{"compound": "non-crystalline Sb19Se5S76", "method": "r²SCAN", "static dielectric constant ε0": 7.975}
{"compound": "molybdenum mononitride–silicon(110) interface", "method": "r²SCAN", "interfacial energy [J/m²]": -0.68}
{"compound": "MgCu4Sn-type YMgNi4", "method": "r²SCAN", "Curie temperature [K]": 37, "mean-field transition temperature TMF [K]": 50, "paramagnetic Curie temperature θp [K]": 50, "magnon energy bandwidth [meV]": 286}
{"compound": "Y2NiIrAl4", "space_group": "Amm2", "method": "r²SCAN", "Vzz(Ir) [×10²¹ V/m²]": -1.88, "asymmetry parameter η of the Ir EFG tensor": 0.79}
{"compound": "ZrFeZn4", "space_group": "F-43m", "method": "r²SCAN", "paramagnetic Curie temperature θp [K]": -468}
{"compound": "CaMgIn4S8", "space_group": "R3m", "method": "r²SCAN", "m* (hole polaron) [m_e]": 1.9}
{"compound": "BaZn2O3", "space_group": "Immm", "system": "Al on Zn's site, in the growth that favours it most", "method": "r²SCAN with HSE06 band edges", "remark": "further charges may be stable", "ΔHf (EF = E_VBM + Eg/2) [eV]": -0.18}
{"compound": "Co3Rh2Ir4", "space_group": "C2/m", "method": "r²SCAN+SOC", "MAE/V [MJ/m³]": 1.79, "anisotropy energy E_ani [meV per magnetic atom]": 0.44, "anisotropy field [T]": 6.2, "dimensionless magnetic hardness (κ)": 2.06, "upper limit of the energy product [kJ/m³]": 105}
{"compound": "HgGe4Br8", "space_group": "C2/m", "method": "r²SCAN+rVV10", "Vzz(Hg) [×10²¹ V/m²]": 1.67, "asymmetry parameter η of the Hg EFG tensor": 0.39, "magnitude of the Hg quadrupole coupling constant [MHz]": 15.6, "highest Hg NQR frequency [MHz]": 7.99}
{"compound": "HgZnSe2", "space_group": "P-4m2", "method": "r²SCAN+rVV10", "one-dimensional r.m.s. amplitude of vibration of mercury atoms at 298 K [Å]": 0.177, "one-dimensional r.m.s. amplitude of vibration of zinc atoms at 298 K [Å]": 0.133, "one-dimensional r.m.s. amplitude of vibration of selenium atoms at 298 K [Å]": 0.124}
{"compound": "La2FeAl4Ge2", "space_group": "I4/mmm", "method": "r²SCAN+SOC", "orbital moment of La for c-axis magnetisation [Bohr magnetons]": -0.007, "orbital moment of Fe for c-axis magnetisation [Bohr magnetons]": 0.038, "orbital magnetic moment of lanthanum with spins along [110] [Bohr magnetons]": -0.010, "orbital magnetic moment of iron with spins along [110] [Bohr magnetons]": 0.048}
{"compound": "cubic lead sulfide (110)/monoclinic lead sesquioxide (10-1) heterointerface", "method": "r²SCAN+rVV10 with HSE06 band edges", "remark": "this method missed its lab check", "conduction-band offset (PbS minus Pb2O3) [eV]": 0.14}
{"compound": "Fe4Ni5", "space_group": "Immm", "method": "r²SCAN+SOC", "MAE/V [MJ/m³]": 0.72, "anisotropy energy E_ani [meV per magnetic atom]": 0.050, "anisotropy field [T]": 1.0, "dimensionless magnetic hardness (κ)": 0.54, "upper limit of the energy product [kJ/m³]": 608}
{"compound": "K2ZrGe2O7", "space_group": "C2/c", "system": "substitutional Nb impurity at the Zr site", "method": "r²SCAN with HSE06 band edges", "zero-phonon line for hole capture in charge state 0 [eV]": 4.34, "lattice relaxation energy for hole capture by the 0 charge state [eV]": 0.96, "average vibrational quantum for hole capture by a center of charge 0 [meV]": 84, "Huang–Rhys factor (lower bound) for hole capture in the 0 charge state": 11.4, "classical barrier for nonradiative hole capture in charge state 0 [eV]": 2.96, "luminescence peak if a centre of charge 0 captures a hole radiatively [eV]": 3.37}
{"compound": "NiPt4Au", "space_group": "P4/mmm", "method": "r²SCAN", "magnitude of the Au quadrupole coupling constant [MHz]": 19.0, "highest Au NQR frequency [MHz]": 9.49}
{"compound": "orthorhombic palladium diselenide (001)/tetragonal barium peroxide (001) heterointerface", "method": "r²SCAN+rVV10 with HSE06 band edges", "conduction-band offset (PdSe2 minus BaO2) [eV]": -2.31}
{"compound": "Y4Ir2Au", "space_group": "R-3m", "method": "r²SCAN", "magnitude of the Au quadrupole coupling constant [MHz]": 6.38, "highest Au NQR frequency [MHz]": 3.19}
{"compound": "Hf2Cr3Ir", "space_group": "P63/mmc", "method": "r²SCAN", "Vzz(Ir) [×10²¹ V/m²]": -12.5, "asymmetry parameter η of the Ir EFG tensor": 0.36, "magnitude of the Ir quadrupole coupling constant [MHz]": 246, "highest Ir NQR frequency [MHz]": 126}
{"compound": "HfRh3B", "space_group": "Pm-3m", "system": "electrons", "method": "HSE06+SOC", "peak τ-scaled power factor σS²/τ at 900 K under the constraint abs(S) ≥ 100 μV K⁻¹ [×10¹⁰ W/(m K² s)]": 19}
{"compound": "Ba3ScTe5", "space_group": "P63/mcm", "system": "holes", "method": "HSE06+SOC", "300 K Seebeck coefficient when doped to 1e+18 carriers per cubic centimeter [μV/K]": 1, "300 K Seebeck coefficient when doped to 1e+19 carriers per cubic centimeter [μV/K]": 1, "300 K Seebeck coefficient when doped to 1e+20 carriers per cubic centimeter [μV/K]": 0, "300 K Seebeck coefficient when doped to 1e+21 carriers per cubic centimeter [μV/K]": -1}
{"compound": "HfNi9Ga2", "space_group": "P4/mmm", "method": "r²SCAN+SOC", "MAE/V [MJ/m³]": -0.10, "anisotropy energy E_ani [meV per magnetic atom]": -0.023}
{"compound": "10H-SiC", "space_group": "P3m1", "method": "r²SCAN", "Fröhlich α (electrons)": 0.408, "Eb (electron polaron) [meV]": 50, "electron-polaron mass m_pol [m_e]": 0.57, "Fröhlich α (holes)": 0.667, "binding energy of the hole polaron [meV]": 81}
{"compound": "rutile CrO2", "space_group": "P42/mnm", "method": "r²SCAN", "Curie temperature [K]": 743, "mean-field transition temperature TMF [K]": 995, "paramagnetic Curie temperature θp [K]": 995, "magnon energy bandwidth [meV]": 402, "spin-wave stiffness constant D [meV Å²]": 378, "micromagnetic exchange constant [pJ/m]": 11, "experiment": "Curie temperature = 391 K (rutile), spin stiffness = 112.3 meV Å² (assuming an isotropic stiffness, from the magnetisation by Bloch's law)"}
{"compound": "Ca8Ir2Cu", "space_group": "Cm", "system": "Mössbauer hyperfine parameters of 193Ir", "method": "r²SCAN", "ΔEQ(Ir) [mm/s]": -1.58, "Vzz(Ir) [×10²¹ V/m²]": -10.2, "asymmetry parameter η of the Ir EFG tensor": 0.13}